First-principles data

Task: estimate the r2SCAN+rVV10 result for Au (No. 164).
Answer: cell volume per atom 18.6 Å^3/atom
As measured, Au (Fm-3m) has a volume of 16.88 Å³/atom (293 K, diffraction).

Task: estimate the r2SCAN meta-GGA result for W$_{2}$Pd (No. 12).
Answer: cell volume per atom 15.6 Å^3/atom

Q: What does r2SCAN+U give for Ti$_{11}$SiO$_{24}$ (No. 5)?
A: The cell volume per atom is 11.2 Å^3/atom.

Q: What does r2SCAN meta-GGA give for La$_{7}$YBi$_{7}$IO$_{32}$ (No. 1) (no spin)?
A: The cell volume per atom is 14.7 Å^3/atom.

Task: estimate the r2SCAN+U result for AlVO3 (R-3).
Answer: cell volume per atom 9.3 Å^3/atom

Q: What does r2SCAN meta-GGA give for Ni$_{8}$Si$_{16}$H (No. 44) (no spin)?
A: The cell volume per atom is 12.8 Å^3/atom.

Q: What does r2SCAN meta-GGA give for Ba$_{11}$Ir$_{4}$O$_{24}$ (No. 88)?
A: The cell volume per atom is 16.1 Å^3/atom.

Q: What does r2SCAN meta-GGA give for RbNi9CuZn8Te2 (I-4m2)?
A: The cell volume per atom is 14.8 Å^3/atom.

Task: estimate the r2SCAN+D4 result for Sc$_{2}$TaS$_{6}$ (No. 12).
Answer: cell volume per atom 21.9 Å^3/atom

Task: estimate the r2SCAN+D4 result for Bi$_{20}$Se$_{3}$ (No. 166).
Answer: cell volume per atom 34.3 Å^3/atom

Q: What does HSE06 hybrid DFT give for SrLa$_{2}$AlO$_{4}$N (No. 140)?
A: The cell volume per atom is 14.8 Å^3/atom.

Task: estimate the r2SCAN meta-GGA result for Ti8Ga2C4Bi3 (R3m).
Answer: cell volume per atom 17.6 Å^3/atom

Q: What does r2SCAN meta-GGA give for HfNi$_{14}$Si (No. 123)?
A: The cell volume per atom is 11.1 Å^3/atom.

Q: What does GGA-PBEsol give for AcNi$_{2}$As$_{2}$ (No. 62)?
A: The cell volume per atom is 18.2 Å^3/atom.

Q: What does r2SCAN+rVV10 give for AlAsI$_{4}$Br$_{2}$ (No. 2)?
A: The cell volume per atom is 36.7 Å^3/atom.

Task: estimate the r2SCAN meta-GGA result for Y$_{15}$AgTi$_{15}$MoO$_{56}$ (No. 166).
Answer: cell volume per atom 11.8 Å^3/atom

Task: estimate the r2SCAN+U result for CuVO4 (P-1).
Answer: cell volume per atom 10.2 Å^3/atom

Q: What does r2SCAN meta-GGA give for GdO(OH) (No. 11)?
A: The cell volume per atom is 11.6 Å^3/atom.

Q: What does HSE06 hybrid DFT give for Pd$_{2}$Sc$_{23}$Ga$_{7}$O$_{48}$ (No. 1)?
A: The cell volume per atom is 11.4 Å^3/atom.

Q: What does r2SCAN+rVV10 give for InGa$_{2}$Te$_{3}$ (No. 12)?
A: The cell volume per atom is 35.0 Å^3/atom.

Task: estimate the r2SCAN meta-GGA result for Ac2MgSiN4 (P21/m).
Answer: cell volume per atom 14.9 Å^3/atom

Task: estimate the r2SCAN meta-GGA result for ScPt$_{5}$Bi$_{2}$ (No. 139).
Answer: cell volume per atom 21.2 Å^3/atom

Task: estimate the r2SCAN+rVV10 result for MgHg4SeS4 (I-4).
Answer: cell volume per atom 25.5 Å^3/atom

Task: estimate the r2SCAN meta-GGA result for La$_{2}$Pt$_{4}$Ge$_{3}$P (No. 6).
Answer: cell volume per atom 19.1 Å^3/atom

Task: estimate the r2SCAN+rVV10 result for NdCoSi (No. 129).
Answer: cell volume per atom 18.7 Å^3/atom

Q: What does r2SCAN meta-GGA give for TiTaC$_{2}$ (No. 166)?
A: The cell volume per atom is 10.6 Å^3/atom.

Q: What does r2SCAN+rVV10 give for ScZrRh$_{2}$SbTe (No. 115)?
A: The cell volume per atom is 20.5 Å^3/atom.

Task: estimate the r2SCAN+rVV10 result for BaIn$_{2}$Al$_{2}$ (No. 139).
Answer: cell volume per atom 26.4 Å^3/atom

Q: What does r2SCAN meta-GGA give for KPt$_{4}$ (No. 194)?
A: The cell volume per atom is 28.0 Å^3/atom.

Task: estimate the r2SCAN meta-GGA result for BiAlWO$_{6}$ (No. 14).
Answer: cell volume per atom 12.0 Å^3/atom

Q: What does r2SCAN+rVV10 give for ordered CuI$_{0.5}$Br$_{0.5}$ (No. 122)?
A: The cell volume per atom is 24.4 Å^3/atom.

Q: What does r2SCAN meta-GGA give for Zn$_{2}$Sn$_{3}$Ta$_{2}$O$_{13}$ (No. 2)?
A: The cell volume per atom is 11.8 Å^3/atom.